First-principles data

F₆NNbO₂ (C2/m) by rev-vdW-DF2 → mean atomic volume 14 Å^3/atom
In₆S₇ (P2₁/m), +0.75% biaxial strain in the (001) plane by PBEsol → mean atomic volume 23 Å^3/atom [measured: unstrained In6S7 (P21/m): volume 22.86 Å³/atom (diffraction)]
Hf2CoRh (P4/mmm) by PET-OMat-S (machine-learned potential) (remark: without LO-TO splitting) → highest optical phonon frequency at Γ 164 1/cm
Al₂FeMnPd₂Ti₂ (P4̄m2) by PBEsol → ρ 7.353 g/cc, avg. NN distance r_NN 2.588 angstrom, a 4.222 angstrom, c 5.997 angstrom, average Pd-site bond length (8 nearest neighbors) 2.589 angstrom
CaLaNi₂Pb₂ (P3̄m1) by PBEsol+DMFT → largest paramagnetic-state d-shell local moment at long times 0.124 Bohr magnetons, largest instantaneous d-shell magnetic moment 0.989 Bohr magnetons, mass enhancement factor 1.354
BaCuLuNiO₅ (P4mm) by r2SCAN → DOS near E_F (about ±0.2 eV) 0.409 states/eV per atom
NbNi4Co (F-43m) by HSE06 → magnetic moment 0.6 Bohr magnetons per atom
Cu₂Ti₂VZr₃ (C2) by PBEsol → DOS near E_F (about ±0.2 eV) 1.116 states/eV per atom, spin polarization near the Fermi level -4.09 %, maximum site-projected spin moment 0.213 Bohr magnetons
FePSe (P2₁/c), -0.75% uniaxial strain along [001] by HSE06 → largest P–ligand distance in the first coordination shell 2.325 angstrom, mean ε_trans 0.110 %
In4Al3N2As5 (R3m) by HSE06 → theoretical VBM–CBM gap 0.0 eV
BiOS₂Sc (P4/nmm) by MS0 → theoretical smallest valence-to-conduction band gap at the same k-point 0.897 eV
As₃Ga₄N (Cm), at 10 GPa by MS0 → DOS near E_F (about ±0.2 eV) 0.028 states/eV per atom
Ir₇Pt (Fmm2) by LAK → DOS near E_F (about ±0.2 eV) 1.220 states/eV per atom
CsCl-type CoSi, -0.8% uniaxial strain along [001] by r2SCAN (remark: doubtful: the average over energy may be far from the value at the Fermi level itself, and can even change the other way) → DOS near E_F (about ±0.2 eV) 0.525 states/eV per atom
Mg₃O₆Sn₂Zn (P4mm), at 4.5 GPa by LDA → directional harmonic mean hole mass ⟨1/m_h*⟩⁻¹ 1.699 m_e
Hf5IrGa2 (I4/mmm) by PBEsol → C33 160.8 GPa, C44 75.29 GPa, Hill-averaged Poisson ratio 0.331, longitudinal sound speed in the polycrystalline material 3.857 km s⁻¹, v_t (polycrystal) 1.937 km s⁻¹, Debye temperature (elastic) 246.0 K